According to r2SCAN+rVV10, ordered WSe<sub>0.25</sub>Te<sub>1.75</sub> (Cm, No. 8) (-1.6% strain applied along the [001] axis) has a V/N of 25 Å³ per atom.
According to HSE06, NbV<sub>5</sub>C<sub>2</sub>N<sub>4</sub> (Amm2, No. 38) (fixed Ta<sub>5</sub>NbC<sub>2</sub>N<sub>4</sub> cell) has a N(E) within ~0.4 eV of E<sub>F</sub> of 0.267 states/eV per atom.
At the r2SCAN level, LaPdNiP2 (I-4m2) shows a heat of formation of -1.0 eV per atom.
According to PBEsol+DMFT, CoNiB2 (Pmn21) has a highest long-lived on-site d-electron moment in the paramagnetic (PM) phase of 0.094 Bohr magnetons, a highest instantaneous on-site magnetic moment of the d electrons of 1.414 Bohr magnetons and a quasiparticle mass enhancement 1/Z of 1.243.
According to r2SCAN, Ba<sub>4</sub>SeS<sub>3</sub>I<sub>4</sub> (C2, No. 5) has a heat of formation of -1.9 eV per atom.
At the PBEsol level, PtPdAgGa intermetallic (P4mm, No. 99) shows an electrical resistivity at 300 K of 5 μΩ-cm.
At the LDA level, ordered Mg<sub>0.25</sub>Cd<sub>0.75</sub>S (C2/m, No. 12) (remark: doubtful: it includes the strain energy of another functional's geometry) shows a heat of formation of -0.8 eV per atom.
According to PBEsol, Ca<sub>7</sub>MgSi<sub>4</sub> (calcium magnesium silicide) (P-43m, No. 215) has a calculated electronic band gap of 0.5 eV.
According to r2SCAN+rVV10, orthorhombic NiGe (Pnma) (-1.5% uniaxial strain along [010]) has a V/N of 13 Å³ per atom. As measured, unstrained NiGe (Pnma) has a volume of 13.40 Å³/atom (diffraction).
According to PET-MAD-S 1.6 (machine-learned potential), BeHgSi2P4 (I-4) has a heat of formation of -0.3 eV per atom.
According to r2SCAN, Gd4O4SeS (C2/m) has a K<sub>0</sub> of 117 GPa.
At the PBEsol level, Fe<sub>2</sub>Sr<sub>2</sub>OS<sub>2</sub>H<sub>2</sub> (I4/mmm, No. 139) (fixed Sr<sub>2</sub>Fe<sub>2</sub>OS<sub>2</sub>F<sub>2</sub> cell) (remark: without LO-TO splitting) shows an ω<sub>max</sub>(Γ) of 916 cm⁻¹.
At the PBEsol level, SrCaZn2Sn2 (P3m1) shows a N(E) within ~0.2 eV of E<sub>F</sub> of 0.137 states/eV per atom.
At the HSE06 level, Sr<sub>2</sub>RhAl intermetallic (R3m, No. 160) shows a calculated electronic band gap of 0.0 eV.
According to SevenNet-l3i5 (machine-learned potential), ordered SrSb<sub>2.5</sub>As<sub>0.5</sub> (Cm, No. 8) has a V/N of 33 Å³ per atom.
According to MACE-MPA-0 (machine-learned potential), Fe<sub>2</sub>AlB<sub>2</sub> (iron aluminum boride) (Cmmm, No. 65) has a heat of formation of -0.4 eV per atom.
According to rMS-RPBEl, Sr<sub>3</sub>Al<sub>2</sub>MoO<sub>9</sub> (strontium aluminum molybdenum oxide) (P-3m1, No. 164) has a heat of formation of -2.6 eV per atom.
According to HSEsol, SbFeO3 (Pm) (remark: not the ground state) has a harmonic mean of the directional hole effective masses of 0.696 m0 and a largest single-site spin moment (m<sub>max</sub>) of 3.951 Bohr magnetons.
At the r2SCAN+D3(BJ)-ATM level, Sn2TiS3Se3 (P3m1) shows a harmonic mean of the directional hole effective masses of 0.220 m0.
At the r2SCAN+D4 level, Ba<sub>2</sub>LaAgF<sub>8</sub> (barium lanthanum silver fluoride) (I4/mmm, No. 139) shows a calculated smallest direct gap of 4.041 eV.
At the SCAN+rVV10 level, Sr<sub>4</sub>ZnAl intermetallic (P4/mmm, No. 123) (fixed Ca<sub>4</sub>ZnAl cell) shows a calculated electronic band gap of 0.0 eV.
At the LDA level, Al<sub>3</sub>GaSb<sub>3</sub>As (Pmm2, No. 25) shows a V/N of 27 Å³ per atom.
At the mBEEF level, CsZnAs (P63/mmc) shows a heat of formation of -0.5 eV per atom.
At the PBEsol level, Hg2Mg2Se3Te (P-4m2) (remark: without LO-TO splitting) shows an ω<sub>max</sub>(Γ) of 286 cm⁻¹.
At the r2SCAN level, GeHfO<sub>4</sub> (Cmmm, No. 65) shows a heat of formation of -2.8 eV per atom.
At the PBEsol level, Ti<sub>4</sub>CdAg intermetallic (P4/mmm, No. 123) shows a V/N of 17 Å³ per atom.
According to rSCAN, ZrPbO4 (I-4m2) (on the lattice of ZrSnO4) has a calculated smallest direct gap of 3.038 eV.
According to LDA, MgCu2In (Fm-3m) has a V/N of 15 Å³ per atom.
At the PBEsol level, Al<sub>2</sub>ScB<sub>2</sub>N<sub>5</sub> (Imm2, No. 44) (fixed GaAl<sub>2</sub>B<sub>2</sub>N<sub>5</sub> cell) shows a lowest Γ-point phonon frequency excluding acoustic modes (imaginary reported as negative) of 133.6 cm⁻¹.
At the rVV10 level, Zr<sub>3</sub>SeS<sub>5</sub> (R3, No. 146) shows a lowest Γ-point phonon frequency excluding acoustic modes (imaginary reported as negative) of 59.36 cm⁻¹.
According to HSE06, Ni<sub>5</sub>Pd<sub>3</sub>Ag<sub>2</sub> intermetallic (C2, No. 5) (remark: doubtful: the cell isn't fully relaxed) has a heat of formation of -0.1 eV per atom.
According to PBEsol+DMFT, Ti<sub>4</sub>ZnPt intermetallic (Cmmm, No. 65) has a highest long-lived on-site d-electron moment in the paramagnetic (PM) phase of 0.119 Bohr magnetons, a highest instantaneous on-site magnetic moment of the d electrons of 1.663 Bohr magnetons and a quasiparticle mass enhancement 1/Z of 1.152.